First-principles data

formula; symmetry; system; functional; remark; mean electron effective mass [electron masses]; measured
wurtzite ZnS; P63mc; -1% biaxial strain in the (0001) plane; PBE; -; 0.19; unstrained ZnS (P63mc): electron mass = 0.28 m_e (experimental value quoted from Madelung's 1992 compilation)
sphalerite zinc telluride; -; under biaxial strain of -1% in the (001) plane; LAK; -; 0.12; unstrained ZnTe (F-43m): electron mass = 0.124 m_e
beryllium tungstate (BeWO4); F-43m; -; r2SCAN; -; 2.93; -
InScN2; P-4m2; -; revPBE; -; 0.27; -
SnNaAs; P63mc; -; PBEsol; doubtful: the gap is so narrow that the bands may be inverted; 0.24; -
GeSiO4; I-4; -; PBEsol; -; 0.55; -
magnesium metagermanate (MgGeO3); R-3c; -; PBEsol; -; 0.31; -
rock-salt strontium telluride; -; under biaxial strain of +2.4% in the (110) plane; PBE; doubtful; 0.37; -
zinc-blende cadmium telluride; F-43m; 3 GPa; LAK; -; 0.10; CdTe (zincblende, F-43m) at ambient pressure: electron mass = 0.096 m_e (298 K)
zinc-blende boron phosphide; F-43m; under biaxial strain of -1.2% in the (001) plane; r2SCAN; -; 0.30; unstrained BP (zincblende, F-43m): electron mass = 0.67 m_e (300 K)
famatinite AlGa3As4; -; -; LDA; -; 0.05; -
Al2InBN4; P-42m; +2% strain applied along the [001] axis; PBEsol; -; 0.27; -
Al2ScN3; P3m1; lattice parameters set to GaAl2N3 values; PBEsol; -; 0.97; -
AlYN2; P3m1; -; PBE; -; 0.25; -
YScAlN3; P3m1; -; PBEsol; doubtful: the gap is so narrow that the bands may be inverted; 0.27; -
wurtzite germanium carbide; -; 4.5 GPa; WC; -; 0.33; -
rock-salt rubidium fluoride; Fm-3m; -; PBEsol; -; 0.47; -
B4 zinc oxide; -; under biaxial strain of +0.8% in the (0001) plane; WC; -; 0.15; unstrained ZnO (P63mc): electron mass = 0.24 mₑ
AlB2N3; I-4m2; under biaxial strain of +0.5% in the (100) plane; PBEsol+D3(BJ); -; 0.42; -
3C-silicon carbide; -; -2% strain applied along the [110] axis; revPBE+D3(BJ); -; 0.29; unstrained SiC (zincblende, F-43m): electron mass = 0.31 m_e
delafossite ScCuO2; R-3m; -; PBE; -; 0.71; -
ScAuO2; P63/mmc; -; PBEsol; doubtful; 0.73; -
LiPN2; I-42d; +1% strain applied along the [100] axis; PBEsol; -; 0.45; -
Li8Te3S; Pm-3m; -; r2SCAN+D3(BJ); -; 0.35; -
SnSiO4; I-4; lattice parameters set to GeSiO4 values; r2SCAN; -; 0.53; -
BN; F-43m; +2% biaxial strain in the (110) plane; PBE; -; 0.39; -
ScYN2; P3m1; -; PBEsol; -; 0.68; -
cubic perovskite KTO; -; under biaxial strain of -2.4% in the (001) plane; PBE; -; 0.39; unstrained KTaO3 (perovskite, Pm-3m): electron mass = 0.69 m_e
ZnBeS2; P-4m2; -; PBE; -; 0.41; -
Li3Na3Sb2; P-6m2; -; mBJ; -; 0.44; -
AlB2P2As; I-4m2; -; LDA; doubtful; 0.37; -
Al4Sb3As; P-43m; -; PBEsol; -; 0.17; -